Formula & Space group & Case & Method & Remark & Result & measured \\
\hline
MgAgP & Pnma & -1.5% biaxial strain in the (001) plane & CHGNet 0.3.0+D3(BJ) (machine-learned potential) & - & frequency of the lowest Γ-point optical mode (negative values denote imaginary frequencies) 37.01 1/cm & - \\
ordered Hg$_{0.125}$Zn$_{0.875}$S$_{0.75}$Te$_{0.25}$ & P3m1 & - & SevenNet-0 (machine-learned potential) & - & mean atomic volume 23.3 A^3/atom & - \\
RuNiGe$_4$ & R$\bar{3}$m & +2% biaxial strain in the (10-10) plane & SCAN & - & calculated energy band gap 0.00 eV & - \\
TeMoO6 & Pmm2 & - & DFT-PBE & doubtful & DOS near E$_F$ (about ±0.2 eV) 0.117 states/eV per atom & - \\
WMo3O8 & Cmmm & on the lattice of WRu3O8 & revPBE & - & DOS near E$_F$ (about ±0.4 eV) 0.532 states/eV per atom & - \\
CrN & P6$_3$/mmc & on the lattice of MoN & DFT (LDA) & doubtful & mean nearest-neighbour distance 2.133 Å; average distance from the Cr site to its 6 nearest neighbors 2.143 Å & - \\
Ca$_2$AuAlO$_4$ & P4/mmm & - & RPBE & - & formation energy -1.76 eV per atom & - \\
ordered Si$_{0.5}$Ge$_{0.25}$Sn$_{0.25}$ & Pmm2 & +2% uniaxial strain along [001] & GFN1-xTB (tight binding) & - & strain energy 1.678 meV per atom; uniaxial normal stress (compression negative) 1.150 GPa & - \\
Zr$_2$CrB$_2$ & P4/mbm & +2% biaxial strain in the (001) plane & PET-OMat-S (machine-learned potential) & not the ground state & mean atomic volume 13.5 A^3/atom & - \\
HfSnO$_4$ & Cmmm & +2% biaxial strain in the (001) plane & DFT (LDA) & - & strain energy 10.52 meV per atom; ⟨σ$_∥$⟩ (tension positive) 6.861 GPa & - \\
NaNbV2O8 & Pmmn & - & DFT-r2SCAN & - & maximum site-projected spin moment 0.000 Bohr magnetons & - \\
Sc2AlN3 & P-3m1 & - & DFT-PBE & - & bulk modulus B$_0$ 211 GPa & - \\
HfO$_2$ & P4$_2$/nmc & - & PW91 & - & mean atomic volume 11.3 A^3/atom & HfO2 (P21/c): volume = 11.53 Å³/atom (diffraction) \\
Ni$_2$PCl & P$\bar{4}$m2 & - & DFT-PBE & - & mean atomic volume 15.9 A^3/atom & - \\
Li$_5$NiF$_8$ & C2/m & - & PBE+U & - & mean atomic volume 10.2 A^3/atom & - \\
CaMgS$_2$ & Fd$\bar{3}$m & - & PET-MAD-S 1.6 (machine-learned potential) & - & formation energy -2.08 eV per atom & - \\
ordered Cd$_{0.25}$Zn$_{0.75}$S & P3m1 & - & PET-OMat-S (machine-learned potential) & without LO-TO splitting & maximum zone-center phonon frequency (no LO-TO splitting) 329 1/cm & - \\
Si$_5$CGe$_4$ & Imm2 & +0.5% biaxial strain in the (001) plane & GFN1-xTB (tight binding) & without LO-TO splitting & maximum zone-center phonon frequency (no LO-TO splitting) 600 1/cm & - \\
VSSe & P3m1 & +1.6% biaxial strain in the (0001) plane & DFT (LDA) & - & DOS near E$_F$ (about ±0.2 eV) 0.837 states/eV per atom; maximum site-projected spin moment 0.019 Bohr magnetons & - \\
Cr$_2$MnSb$_3$ & P$\bar{3}$m1 & - & DFT-PBEsol & doubtful & formation energy 0.09 eV per atom & - \\
AlB2-type YB$_2$ & - & - & DFT-PBE & - & mean atomic volume 12.1 A^3/atom & volume = 11.98 Å³/atom (diffraction) \\
B2 YRh & - & - & DFT-r2SCAN & - & DOS near E$_F$ (about ±0.2 eV) 0.540 states/eV per atom; mean magnitude of the group velocity on the Fermi surface 5.139 10⁵ m/s; modulus of rigidity (Hill average) 36.63 GPa; VRH-averaged elastic modulus E 99.50 GPa; elastic stiffness c11 163.5 GPa; elastic stiffness c12 93.76 GPa & - \\
Sn3S4Se2 & Cm & - & r2SCAN+D3(BJ) & - & hole conductivity effective mass (directional harmonic mean) 0.738 m₀ & - \\
LiScO$_2$ & P$\bar{6}$m2 & - & DFT-PBEsol & doubtful & effective mass of electrons 0.87 m₀ & - \\
Cr2O3 & R-3c & - & DFT-PBEsol & - & maximum site-projected spin moment 2.109 Bohr magnetons & ordered moment = 2.76 μB (corundum, for Cr) \\
gamma-Si$_3$N$_4$ & Fd$\bar{3}$m & +1.5% biaxial strain in the (001) plane & r2SCAN+D3(BJ) & - & calculated energy band gap 3.75 eV & unstrained Si3N4 (Fd-3m): band gap = 5.05 eV \\
rutile-type IrO$_2$ & - & -1.5% uniaxial strain along [001] & DFT-PBEsol & - & mean transverse strain ε$_{trans}$ 0.552 % & - \\
PdTe2 & P-3m1 & +1% biaxial strain in the (0001) plane & DFT (LDA) & - & DOS near E$_F$ (about ±0.2 eV) 0.504 states/eV per atom & - \\
ZnSnO3 & R32 & +1.2% biaxial strain in the (0001) plane & PET-OMAD-S (machine-learned potential) & - & strain energy 3.223 meV per atom; ⟨σ$_∥$⟩ (tension positive) 3.743 GPa & - \\
AlB$_3$N$_4$ & Imm2 & - & vdW-DF-C09 & doubtful: it includes the strain energy of another functional's geometry & formation energy -1.08 eV per atom & - \\
C & Fd-3m & +3.6% biaxial strain in the (001) plane & DFT-PBEsol & - & calculated min. direct gap 4.661 eV & unstrained C (diamond, Fd-3m): smallest direct gap = 7.3 eV (Γ25'v to Γ15c) \\
Ti2NbN3 & P-3m1 & +0.8% biaxial strain in the (0001) plane & DFT-PBEsol & - & DOS near E$_F$ (about ±0.2 eV) 0.440 states/eV per atom; strain energy 1.889 meV per atom; ⟨σ$_∥$⟩ (tension positive) 4.145 GPa & - \\